DFT results

Within MACE-MPA-0 (machine-learned potential), Rh3NiGa2 (space group P-3m1) is found to have a bulk modulus of 199 GPa.

C2 Si1 Ti1 (space group P6<sub>3</sub>mc, #186) was studied in DFT-PBEsol, where its bulk modulus equals 188 GPa.

Within PET-OMAD-S (machine-learned potential), Ca2 Ir4 Si3 Zn1 (space group P-4m2, #115) (keeping the Ca<sub>2</sub>Ir<sub>4</sub>ZnGe<sub>3</sub> lattice) is found to have a bulk modulus of 120 GPa.

Within PET-OMat-S (machine-learned potential), Co2 Np1 (space group R-3m, #166) (remark: doubtful) is found to have a bulk modulus of 131 GPa.

Within DFT (r2SCAN), Nb1 V5 (space group Cmmm, #65) is found to have a bulk modulus of 185 GPa.

Hf4 Mo1 (space group R-3m, #166) (keeping the Ta<sub>4</sub>Mo lattice) was studied in PET-OMat-S (machine-learned potential), where its bulk modulus equals 204 GPa.

Al2 C2 Nb1 Zr3 (space group P3m1, #156) (keeping the Zr<sub>3</sub>NbIn<sub>2</sub>C<sub>2</sub> lattice) was studied in DFT (r2SCAN), where its bulk modulus equals 104 GPa.

Na3NpO4 (space group Fmmm) was studied in SevenNet-l3i5 (machine-learned potential), where its bulk modulus equals 63 GPa.

Within PET-OMat-S (machine-learned potential), Co1 Rh4 Ta5 (space group P4/mmm, #123) is found to have a bulk modulus of 222 GPa.

Within PET-MAD-S 1.6 (machine-learned potential), RhCu7 (space group Fm-3m) is found to have a bulk modulus of 151 GPa.

Bi4 Sc5 Se1 (space group Immm, #71) was studied in SevenNet-l3i5 (machine-learned potential), where its bulk modulus equals 61 GPa.

As2 Ba3 Cr2 O5 Sc2 (space group I4/mmm, #139) was studied in PET-OMat-S (machine-learned potential), where its bulk modulus equals 91 GPa.

potassium hexafluoroantimonate (space group R-3, #148) was studied in hybrid DFT (HSE06), where its bulk modulus equals 12 GPa.

Within DFT (r2SCAN), As1 Co1 Cu1 (space group F-43m, #216) is found to have a bulk modulus of 151 GPa.

chromium nitride (space group I4/mmm, #139) was studied in PET-OMat-S (machine-learned potential), where its bulk modulus equals 197 GPa. Experimentally, CrN (Pnma) has a bulk modulus of 262 GPa (powder, 295 K, synchrotron XRD in a diamond-anvil cell).

Cr1 Mn5 Mo4 Ni2 (space group C2/m, #12) was studied in hybrid DFT (HSE06), where its bulk modulus equals 302 GPa.

Within PET-OMat-S (machine-learned potential), Ag1 Au1 Co1 Pt1 Sn4 (space group Cm, #8) is found to have a bulk modulus of 83 GPa.

Within PET-MAD-S 1.6 (machine-learned potential), In2Ga4PSb5 (space group P3m1) is found to have a bulk modulus of 48 GPa.

Within PET-OMat-S (machine-learned potential), Cr5 W2 (space group I4/mmm, #139) is found to have a bulk modulus of 213 GPa.

Within WC, BaMoSe3 (space group Pm-3m) is found to have a bulk modulus of 81 GPa.

Within PET-OMat-S (machine-learned potential), Ag1 Cu1 Ga2 Mn4 (space group Pm, #6) is found to have a bulk modulus of 139 GPa.

Within DFT-PBEsol, Mn1 Ru1 (space group P4/mmm, #123) is found to have a bulk modulus of 263 GPa.

Ag4 Bi3 Cd4 Sb1 (space group I4mm, #107) (keeping the Mg<sub>4</sub>Ag<sub>4</sub>Bi<sub>3</sub>Sb lattice) was studied in DFT-PBEsol, where its bulk modulus equals 72 GPa.

Nb2W4C3N3 (space group P3m1) was studied in DFT (r2SCAN), where its bulk modulus equals 363 GPa.